DFT results

Crystal & Space group & Case & Theory & Remark & Result & lab value \\
\hline
niobium(IV) sulfide & - & freestanding sheet & revPBE & - & electronic density of states near the Fermi level (within about 0.2 eV) 0.889 states/eV per atom & - \\
monoclinic InB4Sb5 & Cm & - & PBEsol & - & electronic density of states near the Fermi level (within about 0.2 eV) 0.138 states/eV per atom & - \\
hcp elemental ruthenium & - & +3.38% shear strain between [0001] and [1-100] & r2SCAN+D3(BJ) & - & electronic density of states near the Fermi level (within about 0.2 eV) 0.764 states/eV per atom; average band velocity magnitude at EF 7.159 10⁵ m/s; strain energy per atom 9.581 meV/atom; τ_shear 6.795 GPa & - \\
TiNiSi2 & P4/mmm & - & PBEsol & - & electronic density of states near the Fermi level (within about 0.2 eV) 0.476 states/eV per atom; average band velocity magnitude at EF 4.319 10⁵ m/s & - \\
tetragonal GaHgSeTe & P4/mmm & - & vdW-DF-C09 & - & electronic density of states near the Fermi level (within about 0.2 eV) 0.386 states/eV per atom; average band velocity magnitude at EF 7.951 10⁵ m/s & - \\
PdNiGe2 & Pmn21 & - & rSCAN & - & electronic density of states near the Fermi level (within about 0.2 eV) 0.253 states/eV per atom & - \\
monoclinic PtCoSi2 & P2_1 & -3% biaxial strain in the (001) plane, other dimensions held & PBE & - & electronic density of states near the Fermi level (within about 0.2 eV) 0.370 states/eV per atom; ⟨σ∥⟩ (tension positive) -15.18 GPa & - \\
orthorhombic WTa3N4 & Imm2 & +2% biaxial strain in the (010) plane, other dimensions held & r2SCAN & - & electronic density of states near the Fermi level (within about 0.2 eV) 0.275 states/eV per atom; strain energy per atom 21.83 meV/atom; ⟨σ∥⟩ (tension positive) 15.87 GPa & - \\
trigonal Mo3NbC2N2 & P3m1 & +1.2% biaxial strain in the (0001) plane & r2SCAN & - & electronic density of states near the Fermi level (within about 0.2 eV) 0.281 states/eV per atom; strain energy per atom 7.039 meV/atom; ⟨σ∥⟩ (tension positive) 8.359 GPa & - \\
cubic Al2CuRh & Fm-3m & - & AM05 & - & electronic density of states near the Fermi level (within about 0.2 eV) 0.351 states/eV per atom; average band velocity magnitude at EF 8.486 10⁵ m/s & - \\
Ti4CN3 & Pm-3m & -1% uniaxial strain along [110] & PBEsol & - & electronic density of states near the Fermi level (within about 0.2 eV) 0.358 states/eV per atom; strain energy per atom 1.460 meV/atom; uniaxial stress (+ tensile, − compressive) -4.919 GPa & - \\
HfZrTiN3 & P3m1 & - & PBEsol & - & electronic density of states near the Fermi level (within about 0.2 eV) 0.339 states/eV per atom & - \\
L11 CuNi & - & at 1.5 GPa & AM05 & - & electronic density of states near the Fermi level (within about 0.2 eV) 0.842 states/eV per atom; average band velocity magnitude at EF 3.500 10⁵ m/s & - \\
tetragonal TiNbSr2O6 & P4/mmm & +1% biaxial strain in the (001) plane, other dimensions held & PW91 & - & electronic density of states near the Fermi level (within about 0.2 eV) 0.219 states/eV per atom & - \\
cubic Cd3Ta & Pm-3m & -1% biaxial strain in the (001) plane & SCAN & - & electronic density of states near the Fermi level (within about 0.2 eV) 0.340 states/eV per atom; average band velocity magnitude at EF 5.707 10⁵ m/s & - \\
hexagonal WNbTe4 & P-6m2 & +2% biaxial strain in the (0001) plane, other dimensions held & rev-vdW-DF2 & - & electronic density of states near the Fermi level (within about 0.2 eV) 0.556 states/eV per atom; strain energy per atom 8.609 meV/atom; ⟨σ∥⟩ (tension positive) 2.703 GPa & - \\
bcc elemental iron & - & - & PBEsol & - & electronic density of states near the Fermi level (within about 0.2 eV) 0.948 states/eV per atom; average band velocity magnitude at EF 4.142 10⁵ m/s; spin polarization near the Fermi level 45.18 %; largest atomic spin magnetic moment 2.101 μB & ordered moment = 2.175 μB (α, for Fe, 300 K, spin moment) \\
Ag3In3PbSb & Pm & - & LAK & - & electronic density of states near the Fermi level (within about 0.2 eV) 0.378 states/eV per atom & - \\
tetragonal Ge2HfNbO6 & I4mm & at 6 GPa & LDA & - & electronic density of states near the Fermi level (within about 0.2 eV) 0.253 states/eV per atom & - \\
monoclinic Ga2Sb2SeTe5 & Pm & - & LDA & - & electronic density of states near the Fermi level (within about 0.2 eV) 0.332 states/eV per atom & - \\
C40 niobium disilicide & - & - & AM05 & - & electronic density of states near the Fermi level (within about 0.2 eV) 0.391 states/eV per atom & - \\
rhombohedral SnMg & R-3m & - & PBEsol & - & electronic density of states near the Fermi level (within about 0.2 eV) 0.315 states/eV per atom; average band velocity magnitude at EF 12.88 10⁵ m/s & - \\
trigonal MnPdFe2 & P3m1 & +1% biaxial strain in the (0001) plane & r2SCAN & not the ground state & electronic density of states near the Fermi level (within about 0.2 eV) 0.873 states/eV per atom; average band velocity magnitude at EF 2.817 10⁵ m/s; spin polarization near the Fermi level -66.20 %; largest atomic spin magnetic moment 3.409 μB & - \\
cubic NiTmAs & F-43m & on the lattice of TmNiSb & WC & doubtful: the cells may be in different spin or electronic states, so their differences needn't come from the stated change & electronic density of states near the Fermi level (within about 0.2 eV) 3.341 states/eV per atom; average band velocity magnitude at EF 0.554 10⁵ m/s; spin polarization near the Fermi level -87.80 %; largest atomic spin magnetic moment 1.615 μB & - \\
monoclinic WSnS4 & P2/m & at 3 GPa & LDA & - & electronic density of states near the Fermi level (within about 0.2 eV) 0.297 states/eV per atom & - \\
cubic palladium & Fm-3m & - & PBEsol & - & electronic density of states near the Fermi level (within about 0.2 eV) 2.127 states/eV per atom; average band velocity magnitude at EF 2.997 10⁵ m/s; modulus of rigidity (Hill average) 53.13 GPa; Hill Young's modulus EH 146.8 GPa; Hill-averaged Poisson ratio 0.381; polycrystalline P-wave velocity 4.767 km s⁻¹ & shear modulus = 44 GPa (fcc), Young's modulus = 117 GPa (fcc), Poisson's ratio = 0.39 (fcc, 298 K, annealed), longitudinal speed of sound = 4.64 km/s (cubic, 0 K) \\
trigonal Ta2TiC3 & P-3m1 & on the lattice of HfTa2C3 & PBE & - & electronic density of states near the Fermi level (within about 0.2 eV) 0.338 states/eV per atom & - \\
tetragonal MnHfSr2O6 & P4/mmm & +2.4% biaxial strain in the (001) plane, other dimensions held & RPBE & not the ground state; doubtful & electronic density of states near the Fermi level (within about 0.2 eV) 0.215 states/eV per atom; spin polarization near the Fermi level 72.05 % & - \\
fcc cobalt metal & - & - & PBEsol & - & electronic density of states near the Fermi level (within about 0.2 eV) 1.141 states/eV per atom; average band velocity magnitude at EF 3.750 10⁵ m/s; spin polarization near the Fermi level -73.99 %; modulus of rigidity (Hill average) 115.4 GPa; Hill Young's modulus EH 299.0 GPa; c11 333.7 GPa & Young's modulus = 199.7 GPa (β (fcc), 298 K), C11 = 225 GPa (298 K); Co (P63/mmc): shear modulus = 75 GPa \\
rhombohedral Ni3Sb & R-3m & - & r2SCAN+rVV10 & - & electronic density of states near the Fermi level (within about 0.2 eV) 0.860 states/eV per atom; average band velocity magnitude at EF 2.785 10⁵ m/s; spin polarization near the Fermi level -49.27 %; largest atomic spin magnetic moment 0.799 μB & - \\
monoclinic Pd4LaCaGe4 & C2/m & +3% uniaxial strain along [010], other dimensions held & PBEsol & - & electronic density of states near the Fermi level (within about 0.2 eV) 0.533 states/eV per atom; strain energy per atom 7.846 meV/atom; uniaxial stress (+ tensile, − compressive) 4.677 GPa & - \\
HfNbN2 & P4/mmm & - & PBE & - & electronic density of states near the Fermi level (within about 0.2 eV) 0.436 states/eV per atom & - \\